Computed values

| Formula | Space group | experiment | Method | Remark | Result |
|---|---|---|---|---|---|
| MnTe | F-43m | MnTe (NiAs type, P63/mmc): ordered moment 5 μB (for Mn) | r²SCAN | - | maximum on-site magnetic moment 4.36 μB; magnetic polarization J 0.00 T; energy by which FM order is favored over the best competing order -100 meV per magnetic atom |
| CoF4 | C2/c, #15 | - | r²SCAN+U | - | maximum on-site magnetic moment 2.30 μB; magnetic polarization J 0.00 T; energy by which FM order is favored over the best competing order -3 meV per magnetic atom |
| Na2FeSO4F2 | C2/c, #15 | - | r²SCAN | - | maximum on-site magnetic moment 3.36 μB; magnetic polarization J 0.00 T; energy by which FM order is favored over the best competing order -4 meV per magnetic atom |
| TiV2W | F-43m | - | r²SCAN | - | maximum on-site magnetic moment 1.68 μB; magnetic polarization J 0.00 T; abs(P(E_F)) 0.0 %; energy by which FM order is favored over the best competing order -32 meV per magnetic atom |
| Ni6Fe2LiGe4 | P6/mmm, #191 | - | r²SCAN | - | maximum on-site magnetic moment 3.29 μB; magnetic polarization J 0.00 T; abs(P(E_F)) 0.0 %; energy by which FM order is favored over the best competing order -79 meV per magnetic atom |
| MnAuAl | I4mm | - | r²SCAN | - | maximum on-site magnetic moment 3.70 μB; magnetic polarization J 0.91 T; abs(P(E_F)) 34 %; energy by which FM order is favored over the best competing order 5 meV per magnetic atom |
| V5Se4 | I4/m | - | r²SCAN | - | maximum on-site magnetic moment 2.11 μB; magnetic polarization J 0.00 T; abs(P(E_F)) 0.0 % |
| NiO | P63/mmc, #194 | NiO (Fm-3m): ordered moment 1.77 μB (for Ni) | r²SCAN+U | - | maximum on-site magnetic moment 1.65 μB; magnetic polarization J 0.00 T; energy by which FM order is favored over the best competing order -98 meV per magnetic atom |
| NbMn3O6 | P1, #1 | - | r²SCAN | - | maximum on-site magnetic moment 4.04 μB; magnetic polarization J 0.00 T; energy by which FM order is favored over the best competing order -58.7 meV per magnetic atom |
| Na3CrO8 | P2, #3 | - | GGA-PBE | - | maximum on-site magnetic moment 0.45 μB; magnetic polarization J 0.18 T; abs(P(E_F)) 100 %; energy by which FM order is favored over the best competing order 0.0 meV per magnetic atom |
| LaFe2Rh2 | I4/mmm | - | GGA-PBE | - | maximum on-site magnetic moment 2.87 μB; magnetic polarization J 0.00 T; abs(P(E_F)) 0.0 %; energy by which FM order is favored over the best competing order -15 meV per magnetic atom |
| IrScBa2O6 | Fm-3m, #225 | - | r²SCAN | - | maximum on-site magnetic moment 0.83 μB; magnetic polarization J 0.17 T; abs(P(E_F)) 100 %; energy by which FM order is favored over the best competing order 42 meV per magnetic atom |
| FeLi3O4 | C2/m, #12 | - | r²SCAN+U | - | maximum on-site magnetic moment 2.61 μB; magnetic polarization J 0.00 T; energy by which FM order is favored over the best competing order -2 meV per magnetic atom |
| Ni20Np3B6 | Fm-3m, #225 | - | r²SCAN | the magnetic order is undecided | maximum on-site magnetic moment 2.96 μB; magnetic polarization J 0.37 T; abs(P(E_F)) 15 % |
| GaCo4Fe5 | P4/mmm, #123 | - | r²SCAN | - | maximum on-site magnetic moment 3.09 μB; magnetic polarization J 0.00 T; abs(P(E_F)) 0.0 %; energy by which FM order is favored over the best competing order -12 meV per magnetic atom |
| Mn4AsBr5 | I41/a, #88 | - | r²SCAN+U+rVV10 | - | maximum on-site magnetic moment 4.35 μB; magnetic polarization J 0.00 T; energy by which FM order is favored over the best competing order -46 meV per magnetic atom |
| GaMnAg2O4 | C2/m, #12 | - | r²SCAN | - | maximum on-site magnetic moment 3.24 μB; magnetic polarization J 0.00 T; energy by which FM order is favored over the best competing order -53 meV per magnetic atom |
| CdNd | Pm-3m, #221 | - | r²SCAN | 4f moments left out | maximum on-site magnetic moment 0.23 μB; magnetic polarization J 0.11 T; abs(P(E_F)) 36 %; energy by which FM order is favored over the best competing order 20 meV per magnetic atom |
| MnMgGe | P-62m, #189 | MnMgGe (P4/nmm): ordered moment 2.9 μB (powder, for Mn, 2 K, neutron diffraction) | r²SCAN | - | maximum on-site magnetic moment 3.70 μB; magnetic polarization J 0.00 T; abs(P(E_F)) 0.0 %; energy by which FM order is favored over the best competing order -131 meV per magnetic atom |
| Na2Ni(SeO4)2·2H2O | P-1 | - | r²SCAN+U | - | maximum on-site magnetic moment 1.72 μB; magnetic polarization J 0.00 T; energy by which FM order is favored over the best competing order -1 meV per magnetic atom |
| Co2Sr2O5 | Pbam, #55 | SrCoO2.5 (Ima2): ordered moment 3.12 μB (for Co, give or take 0.13, the larger of two, on the octahedral site, at 10 K, by neutron diffraction, on a powder) | r²SCAN+U | - | maximum on-site magnetic moment 2.74 μB; magnetic polarization J 0.00 T |
| MnFeSn4 | I422 | - | r²SCAN | - | maximum on-site magnetic moment 3.41 μB; magnetic polarization J 0.00 T; abs(P(E_F)) 0.0 %; energy by which FM order is favored over the best competing order -54 meV per magnetic atom |
| KMnCl3 | P63/mmc | KMnCl3 (orthorhombic, Pnma): ordered moment 3.78 μB (for Mn, 1.4 K) | r²SCAN+U+rVV10 | - | maximum on-site magnetic moment 4.45 μB; magnetic polarization J 0.00 T; energy by which FM order is favored over the best competing order -35 meV per magnetic atom |
| U3Ce4O12 | P-3m1, #164 | - | r²SCAN+U | the magnetic order is undecided | maximum on-site magnetic moment 1.73 μB; magnetic polarization J 0.41 T; energy by which FM order is favored over the best competing order 0.0 meV per magnetic atom |
| TaMnBa4O8 | Cmmm, #65 | - | r²SCAN+U | - | maximum on-site magnetic moment 3.39 μB; magnetic polarization J 0.00 T; energy by which FM order is favored over the best competing order -2 meV per magnetic atom |
| Co2VTaSb2 | I-42d, #122 | - | GGA-PBE | - | maximum on-site magnetic moment 1.76 μB; magnetic polarization J 0.22 T; abs(P(E_F)) 100 %; energy by which FM order is favored over the best competing order 50.6 meV per magnetic atom |
| RbVF3 | R-3m | - | r²SCAN+U | - | maximum on-site magnetic moment 2.22 μB; magnetic polarization J 0.00 T; energy by which FM order is favored over the best competing order -103 meV per magnetic atom |
| AlAuGd | P-62m, #189 | - | r²SCAN | - | maximum on-site magnetic moment 7.16 μB; magnetic polarization J 1.38 T; abs(P(E_F)) 16 %; energy by which FM order is favored over the best competing order 12 meV per magnetic atom |
| MoVF5 | C2/c, #15 | - | r²SCAN+U | - | maximum on-site magnetic moment 2.23 μB; magnetic polarization J 0.00 T; energy by which FM order is favored over the best competing order -7 meV per magnetic atom |
| Ru2Pr5O12 | C2/m, #12 | - | r²SCAN | 4f moments left out | maximum on-site magnetic moment 1.34 μB; magnetic polarization J 0.00 T; energy by which FM order is favored over the best competing order -23 meV per magnetic atom |
| Fe4F13 | C2/m, #12 | - | r²SCAN+U | - | maximum on-site magnetic moment 4.10 μB; magnetic polarization J 0.05 T; energy by which FM order is favored over the best competing order -102 meV per magnetic atom |
| GaV5O10 | P-1 | - | r²SCAN+U | - | maximum on-site magnetic moment 1.51 μB; magnetic polarization J 0.57 T; energy by which FM order is favored over the best competing order 3 meV per magnetic atom |